At the WC level, InScN2 in P3m1 (-4.5% [1-100] uniaxial strain, lateral dimensions fixed) shows a computed min. direct gap of 1.382 eV.
According to rVV10, SnAg2MgS4 in P-42m has a computed min. direct gap of 0.292 eV.
At the r2SCAN+D3(BJ) level, In4Se3S in R3m (under uniaxial strain of -1% in the [11-20] direction) shows a computed min. direct gap of 0.977 eV.
According to HSE06 hybrid DFT, Mg2Cd2S3Se in Amm2 has a computed min. direct gap of 2.670 eV and a hole eff. mass (directional harmonic avg.) of 0.516 mₑ.
At the DD-r2SCANH level, Rb2KTlI4 in P2/m shows a computed min. direct gap of 5.609 eV.
At the DFT (PBEsol) level, RhAsSe in Pca2_1 shows a computed min. direct gap of 1.378 eV.
At the DFT (PBEsol) level, ZnAgKSeS in P-1 (in the unit cell of KAgCdSeS) shows a computed min. direct gap of 2.233 eV.
According to evGW0@PBEsol, chalcopyrite Ga2PAs has a computed min. direct gap of 2.021 eV. Measurements on GaP0.5As0.5 (alloy, F-43m) find a smallest direct gap of 2.04 eV (polycrystal, 1e+17 carriers per cm³, 300 K, electroreflectance).
According to DD-RSH-CAM, GaNH2 in P3m1 has a computed min. direct gap of 6.204 eV.
At the HSEsol level, antifluorite Mg2Ge in Fm-3m shows a computed min. direct gap of 1.752 eV. In experiments on it, the smallest direct gap is 1.6 eV (fluorite, Γ15 to Γ1 transition, from optical spectra).
At the HLE16 level, Zn3SSe2 in P31m shows a computed min. direct gap of 2.862 eV.
According to revM06, Tl4Sr2BaO9 in R32 has a computed min. direct gap of 2.830 eV.
At the r2SCAN meta-GGA level, fergusonite lanthanum niobate (biaxial ε∥ = +2%, (010) plane) shows a computed min. direct gap of 4.320 eV. Measurements on unstrained LaNbO4 (monoclinic fergusonite, C2/c) find a band gap of 4.35 eV (powder, UV-vis diffuse reflectance).
According to HSE12s, SrAuH3 in R3m has a computed min. direct gap of 3.095 eV and a hole eff. mass (directional harmonic avg.) of 0.680 mₑ.
According to r2SCAN+SOC, AlIn5P6 in P3m1 (in the unit cell of In5AlAs6) has a computed min. direct gap of 0.731 eV.
According to r2SCAN+SOC, La3Se2SF3 in R32 (in the unit cell of Y3Se2SF3) has a computed min. direct gap of 1.335 eV.
According to rev-vdW-DF2, TaLaBa2O6 in C2/m has a computed min. direct gap of 3.756 eV.
According to rMS-RPBEl, Pb2RbCsBr6 in Pmn2_1 (remark: doubtful: it relaxed to a cell whose proportions differ from the given one's by over 8%) has a computed min. direct gap of 3.407 eV.
According to r2SCAN0+SOC, Sr2MgS3 in P-3m1 has a computed min. direct gap of 5.176 eV.
According to r2SCAN+D4, gallium arsenide in P4_2/mnm (biaxial ε∥ = +1.2%, (001) plane) has a computed min. direct gap of 1.004 eV. Measurements on unstrained GaAs (cubic, F-43m) find a band gap of 1.42 eV (direct).
At the M06-SX level, ScTlF6 in R-3 shows a computed min. direct gap of 7.055 eV.
At the HSE06 hybrid DFT level, tin selenide in Fmm2 (remark: doubtful) shows a computed min. direct gap of 1.092 eV. As measured, SnSe (orthorhombic layered, Pnma) has a smallest direct gap of 1.06 eV (single crystal, 300 K, spectroscopic ellipsometry).
At the DFT (PBEsol) level, Ga2AlN2P in Cm shows a computed min. direct gap of 0.257 eV.
According to GW (G0W0 from r2SCAN), 3R-MoTe2 in R3m (+1.5% biaxial strain in the (0001) plane) has a computed min. direct gap of 1.283 eV. Experiment gives unstrained MoTe2 (P63/mmc) a smallest direct gap of 1.06 eV (spectroscopic ellipsometry).